Calculated properties

[DFT (r2SCAN)] Cd3HgTe5Zn (space group Cm) (remark: doubtful: it includes the strain energy of another functional's geometry): enthalpy of formation = -0.48 eV atom⁻¹
[PET-MAD-S 1.6 (machine-learned potential)] β-Sn3N4 (space group P63/m): V/N = 16.8 Å3/atom
[PBE+D3(BJ)] VNbS4 (space group P-6m2), neutral S vacancy (next to 3 V), 24-atom cell, from the pure elements: E_f = 1.94 eV
[HSE06@PBE] ferroelectric lithium metatantalate (space group R3c): computed band-gap energy = 5.65 eV [measured: band gap 4.7 eV]
[vdW-DF2] hexagonal Laves phase Os2Zr: near-Fermi-level density of states (DOS, window half-width ≈ 0.4 eV) = 0.916 states/eV per atom
[DFT (r2SCAN)] Pt3V (space group Pm-3m), (111) surface, film thickness 11.3 Å: work function φ = 5.14 eV
[MACE-MPA-0 (machine-learned potential)] Cd2Mg3O6Zn (space group Cm): G_Hill = 31.31 GPa, E_VRH = 84.96 GPa, Γ-point frequency of the computational cell's topmost phonon branch = 550.7 cm⁻¹, formation energy referenced to the Cm phases of CdZn2O3 and CdMg2O3 = -4.428 meV per atom, polycrystalline Poisson's ratio ν (Hill average) = 0.357, longitudinal wave velocity of the polycrystalline aggregate = 5.498 km/s
[DFT (PBEsol)] Al2N5Ti3 (space group C2/m): near-Fermi-level density of states (DOS, window half-width ≈ 0.4 eV) = 0.322 states/eV per atom
[hybrid DFT (HSE06)] KHS (potassium sulfhydrate) (space group P2_1/m), (010) surface, film thickness 12.2 Å: conduction band minimum below the vacuum level = 1.44 eV
[DFT (PBE)] In2AlP2As (space group P3m1), (11-20) surface, 6.2 Å film: specific surface energy = 0.60 J/m²
[PBE+D3(BJ)] TiSnSe4 (space group P3m1), neutral Sn vacancy, 24-atom cell: mean radial displacement of the defect's first coordination shell (positive outward) = -0.218 Å, maximum displacement of a host atom from its unrelaxed position = 1.247 Å
[DFT (LDA)] AsGaInN (space group P3m1), (11-20) surface, film thickness 7.6 Å (remark: doubtful: it includes the strain energy of another functional's geometry): specific surface energy = 0.63 J/m²
[revPBE] CoCrFeSi (space group F-43m) (remark: doubtful): magnetic moment per atom = 0.70 μB/atom [measured: CoCrFeSi (alloy, Fm-3m): saturation moment per atom 0.705 μB (saturation magnetization)]
[DFT (r2SCAN)] zinc blende gallium mononitride (space group F-43m), (110) surface, film thickness 4.9 Å: conduction band minimum below the vacuum level = 4.13 eV [measured: GaN (wurtzite, P63mc): electron affinity 4.1 eV (298 K)]
[DFT (LDA)] PtPdGeSi (space group Pmn21): near-Fermi-level density of states (DOS, window half-width ≈ 0.4 eV) = 0.274 states/eV per atom
[AM05] C15 Al2Ca, Pb_{Al}, 1-in-32 replacement (remark: doubtful: it includes the strain energy of another functional's geometry): substitution energy E_sub = 0.35 eV
[DFT (PBE)] CoIrRh2 (space group Pmm2): V/N = 13.6 Å3/atom
[DFT (PBE)] Al2AsBi (space group R3m): V/N = 28.1 Å3/atom
[hybrid DFT (HSE06)] Mo4S3Se4Te (space group Cm), Sb_{Se} (site 1 of 4), 1-in-8 replacement: computed maximum gap around the Fermi energy = 0.705 eV, computed E_gap (HOMO-LUMO) = 0.000 eV
[PET-OMat-S (machine-learned potential)] Ge2SbTa (space group R3m), (11-20) surface, film thickness 5.5 Å: specific surface energy = 0.69 J/m²
[DFT (r2SCAN)] ordered Sn1.5Si1.5N4 (space group P-6), S_{N} (next to 3 Si), 1-in-16 replacement: computed maximum gap around the Fermi energy = 1.366 eV, computed E_gap (HOMO-LUMO) = 0.000 eV
[DFT (PBE)] Ge4Si3 (space group Cm): a = 6.900 Å, lattice parameter b = 3.984 Å, unit cell dimension c = 22.87 Å
[PBEsol+U] Cu2S2Se2W (space group Cmm2), freestanding sheet, 2-layer slab: CBM effective mass = 1.20 m₀
[DFT (r2SCAN)] ordered Sc0.5In0.5N (space group P2/m), Sc_{In}⁰ (site 2 of 2), 24-atom cell, chemical potentials of the pure elements (remark: doubtful: it includes the strain energy of another functional's geometry): E_f = -4.49 eV